DFT results

## Cs2PdI2Br4 (I4/mmm)
HSE06 results
calculated min. direct gap: 1.42 eV
calculated fundamental gap including spin–orbit effects: 0.98 eV
calculated minimum direct band gap with spin-orbit coupling: 1.35 eV

## Sr$_3$MnSb$_2$O$_9$ (P$\bar{3}$m1, trigonal)
HSE06 results
calculated min. direct gap: 0.84 eV

## SrGe$_2$O$_5$ (Cmce, orthorhombic)
HSE06 results
calculated min. direct gap: 4.12 eV
calculated fundamental gap including spin–orbit effects: 4.12 eV

## Bi$_2$CdO$_4$ (I4$_1$/amd, tetragonal)
HSE06 results
calculated min. direct gap: 4.11 eV
calculated fundamental gap including spin–orbit effects: 4.00 eV
calculated minimum direct band gap with spin-orbit coupling: 4.02 eV

## C$_9$H$_{11}$N$_3$O$_4$ (P2$_1$, monoclinic)
HSE06 results
calculated min. direct gap: 3.23 eV
calculated fundamental gap including spin–orbit effects: 2.87 eV

## KCuAsO$_4$ (I$\bar{4}$, tetragonal)
r2SCAN+U results
calculated min. direct gap: 2.14 eV

## C$_{14}$H$_{11}$ClN$_2$OS (P$\bar{1}$, triclinic)
HSE06 results
calculated min. direct gap: 3.23 eV
calculated fundamental gap including spin–orbit effects: 3.22 eV

## KVOCl4 (C2)
HSE06 results
calculated min. direct gap: 2.56 eV
calculated fundamental gap including spin–orbit effects: 2.55 eV

## PdF2-type magnesium difluoride
GW (G0W0 from r2SCAN) results
calculated min. direct gap: 12.35 eV
quasiparticle residue at the top of the valence band: 0.83
spectral weight of the quasiparticle peak at the CBM: 0.90
experiment: MgF2 (P42/mnm): band gap 12.4 eV (reflectance)

## Ca(OH)Br (calcium hydroxybromide) (P6$_3$mc, hexagonal)
HSE06 results
calculated min. direct gap: 5.78 eV
calculated fundamental gap including spin–orbit effects: 5.60 eV
calculated minimum direct band gap with spin-orbit coupling: 5.60 eV

## C17H11AuClN5Pt (Cmc21)
r2SCAN+rVV10 results
calculated min. direct gap: 1.58 eV
calculated fundamental gap including spin–orbit effects: 1.39 eV

## Mn$_2$Nb$_3$VO$_{12}$ (Pc, monoclinic)
HSE06 results
calculated min. direct gap: 2.29 eV

## MnTa2O6 (P-31m)
HSE06 results
calculated min. direct gap: 4.21 eV
calculated fundamental gap including spin–orbit effects: 4.20 eV

## KNaSO$_4$ (P$\bar{3}$m1, trigonal)
r²SCAN results
calculated min. direct gap: 6.21 eV

## C$_{11}$H$_{12}$F$_2$O$_4$ (C2, monoclinic)
r2SCAN+rVV10 results
calculated min. direct gap: 4.26 eV

## Cu3(TeO3)Cl3 (P-1)
HSE06 results
calculated min. direct gap: 1.76 eV
calculated fundamental gap including spin–orbit effects: 1.75 eV

## MgUB$_2$O$_7$ (Pbcm, orthorhombic)
r²SCAN results
calculated min. direct gap: 2.60 eV
calculated fundamental gap including spin–orbit effects: 2.28 eV

## C$_{14}$H$_8$Cu$_2$N$_{14}$ (P2$_1$/c, monoclinic)
HSE06 results
calculated min. direct gap: 3.51 eV

## KLi$_2$As (Pmmn, orthorhombic)
GW (G0W0 from r2SCAN) results
calculated min. direct gap: 1.91 eV
quasiparticle residue at the top of the valence band: 0.75
spectral weight of the quasiparticle peak at the CBM: 0.79
calculated fundamental gap including spin–orbit effects: 1.90 eV
calculated minimum direct band gap with spin-orbit coupling: 1.90 eV

## Li$_7$PuO$_6$ (R3, rhombohedral)
HSE06 results
calculated min. direct gap: 3.07 eV

## CoAl$_2$TeO$_8$ (Cmmm, orthorhombic)
HSE06 results
calculated min. direct gap: 2.31 eV
calculated fundamental gap including spin–orbit effects: 2.02 eV

## Na$_2$Ga$_3$Sb$_3$ (Pnma, orthorhombic)
HSE06 results
calculated min. direct gap: 0.88 eV
calculated fundamental gap including spin–orbit effects: 0.77 eV
calculated minimum direct band gap with spin-orbit coupling: 0.80 eV

## Rb3TlBr4 (I4/mmm)
r2SCAN+rVV10 results
calculated min. direct gap: 3.79 eV
calculated fundamental gap including spin–orbit effects: 3.18 eV

## rhombohedral Gd$_6$UO$_{12}$
HSE06 results
calculated min. direct gap: 3.64 eV
calculated fundamental gap including spin–orbit effects: 3.47 eV